First-principles data

r²SCAN+rVV10 predicts that ZrIr2SSe5 (Cm) has a lattice constant a of 13.76 Å, a lattice constant b of 3.636 Å, a lattice constant c of 8.156 Å, a density of 7.775 g/cm³, a mean distance to the nearest neighbour of 2.479 Å and a β of the conventional cell of 109.1 °.
r2SCAN meta-GGA predicts that HfNi2Cu3 (Cmmm) has a lattice constant a of 4.713 Å, a lattice constant b of 8.166 Å, a lattice constant c of 4.032 Å, a density of 10.41 g/cm³, a mean distance to the nearest neighbour of 2.443 Å and a mean distance from Hf to its 6 nearest neighbours of 2.722 Å.
r2SCAN meta-GGA gives ZrMo2O8 (Pmn21) a lattice constant a of 5.908 Å, a lattice constant b of 7.341 Å, a lattice constant c of 9.195 Å, a density of 3.424 g/cm³, a mean distance to the nearest neighbour of 1.782 Å and a shortest distance from Mo to its first shell of neighbours of 1.691 Å. Measurements on it find a = 5.88, b = 7.316, c = 9.139 Å (diffraction, on the paper's own axes). Measurements on ZrMo2O8 (monoclinic, C2/c) find a density of 4.771 g/cm³ (powder, X-ray density, X-ray diffraction).
r2SCAN meta-GGA predicts that SnMg2GeP4 (No. 82) has a lattice constant a of 5.819 Å, a lattice constant c of 11.08 Å, a density of 3.221 g/cm³ and a mean distance to the nearest neighbour of 2.409 Å.
r2SCAN meta-GGA gives mercuric telluride (HgTe) (No. 216) a lattice constant a of 6.579 Å, a density of 7.655 g/cm³, a mean distance to the nearest neighbour of 2.849 Å, a shortest distance from Te to its first shell of neighbours of 2.849 Å and a longest distance from Te to its first shell of neighbours of 2.849 Å. As measured, it has a = 6.46 Å and a density of 8.079 g/cm³ (single crystal, 290 K).
DFT (PBEsol) predicts that OsMn2Si (No. 47) (biaxially strained by +2.4% in the (100) plane) (remark: doubtful) has a lattice constant a of 2.834 Å, a lattice constant b of 4.119 Å, a lattice constant c of 4.205 Å, a density of 11.10 g/cm³, a mean distance to the nearest neighbour of 2.500 Å and a shortest distance from Os to its first shell of neighbours of 2.500 Å.
r2SCAN meta-GGA gives Sn2GaPtSr (No. 42) a lattice constant a of 6.649 Å, a lattice constant b of 6.662 Å, a lattice constant c of 10.92 Å, a density of 8.101 g/cm³, a mean distance to the nearest neighbour of 2.738 Å and a mean distance from Sr to its 17 nearest neighbours of 3.602 Å.
r2SCAN meta-GGA gives AlGa2N3 (No. 156) (ε_[0001] = +2%, uniaxial) a lattice constant a of 3.144 Å, a lattice constant c of 7.881 Å, a density of 5.132 g/cm³, a mean distance to the nearest neighbour of 1.927 Å, a shortest distance from N to its first shell of neighbours of 1.905 Å and a longest distance from N to its first shell of neighbours of 1.987 Å.